DFT results

1. orthorhombic CoAgSi2 (Pmc2_1), biaxial ε∥ = -3%, (100) plane: PBEsol cell volume per atom 13.5 Å3/atom
2. hexagonal NiBNP (P-6m2), biaxial ε∥ = +2.4%, (0001) plane: LDA cell volume per atom 12.5 Å3/atom
3. trigonal AgAlO2 (P3m1): LDA cell volume per atom 11.8 Å3/atom; vs measured: AgAlO2 (P63/mmc): volume = 11.09 Å³/atom (diffraction)
4. cubic Sr2NbInO6 (Fm-3m), at 1.5 gigapascals: PBE cell volume per atom 13.9 Å3/atom; vs measured: Sr2NbInO6 (P21/c) at ambient pressure: volume = 13.35 Å³/atom (diffraction)